PET-OMat-S (machine-learned potential) run on CoNiB2 in Pmn2_1 finished: volume = 7.9 Å³ per atom
DFT (PBEsol) run on half-Heusler HfNiSi, [001] axis strained uniaxially by +0.75% finished: volume = 15.8 Å³ per atom
SevenNet-l3i5 (machine-learned potential) run on tetragonal Mn2Sb finished: volume = 16.6 Å³ per atom [experiment: volume = 18.17 Å³/atom (diffraction)]
DFT (PBE) run on ordered In0.5Ga0.5Se0.5Te0.5 in Fmmm finished: volume = 29.2 Å³ per atom
DFT (PBE) run on LiAgGeS3 in P2_1 finished: volume = 21.9 Å³ per atom
PET-OMat-S (machine-learned potential) run on ordered Hg0.5Zn0.5S0.75Se0.25 in P3m1 finished: volume = 24.3 Å³ per atom
r²SCAN+rVV10 run on ordered BaSn0.5Ge0.5F4 in P4mm finished: volume = 16.1 Å³ per atom
DFT-LDA run on LiIn in Pm-3m finished: volume = 17.6 Å³ per atom [experiment: LiIn (Fd-3m): volume = 19.53 Å³/atom (diffraction)]
r2SCAN meta-GGA run on GaAl5Sb3As3 in P3m1 finished: volume = 26.1 Å³ per atom
r2SCAN meta-GGA run on HfSn2SiO8 in Pmmm finished: volume = 11.2 Å³ per atom
CHGNet 0.3.0 (machine-learned potential) run on Ru3Pt in Pm-3m finished: volume = 14.4 Å³ per atom
PET-OMAD-S (machine-learned potential) run on In4BP5 in Cm, +1% biaxial strain parallel to (001) finished: volume = 22.3 Å³ per atom
PET-OMAD-S (machine-learned potential) run on ZnTiO3 in Pm-3m, pressure: 8 GPa finished: volume = 10.5 Å³ per atom
SevenNet-l3i5 (machine-learned potential) run on Cs2NaCoF6 in R-3m, -0.5% biaxial strain parallel to (0001) finished: volume = 17.2 Å³ per atom
SevenNet-0 (machine-learned potential) run on Ag5FBr4 in I4/mmm finished: volume = 24.8 Å³ per atom
WC run on Si2GeO6 in C2 finished: volume = 13.1 Å³ per atom
DFT (PBEsol) run on purple plague (AuAl2) in Fm-3m, [111] axis strained uniaxially by +0.5% finished: volume = 18.1 Å³ per atom [experiment: unstrained AuAl2 (Fm-3m): volume = 18.00 Å³/atom (diffraction)]
RPBE run on rock salt ZrN finished: volume = 12.3 Å³ per atom [experiment: volume = 11.99 Å³/atom (diffraction)]
PET-MAD-S 1.6+D3(BJ) (machine-learned potential) run on InBNP in P3m1 finished: volume = 13.7 Å³ per atom
DFT (PBEsol) run on Zn2Cd2O3S in P4/mmm finished: volume = 13.3 Å³ per atom
PET-OMAD-S+D3(BJ) (machine-learned potential) run on cubic BaTiO3 in Pm-3m, [110] axis strained uniaxially by +1.5% finished: volume = 12.4 Å³ per atom [experiment: unstrained BaTiO3 (Pm-3m): volume = 12.89 Å³/atom (diffraction)]
MACE-MPA-0 (machine-learned potential) run on pyrochlore Y2Hf2O7 finished: volume = 13.2 Å³ per atom
PBE+D3(BJ) run on TiS2 in P-3m1 finished: volume = 17.9 Å³ per atom [experiment: volume = 19.14 Å³/atom (diffraction)]
rev-vdW-DF2 run on CuPt-ordered In0.5Al0.5P finished: volume = 23.4 Å³ per atom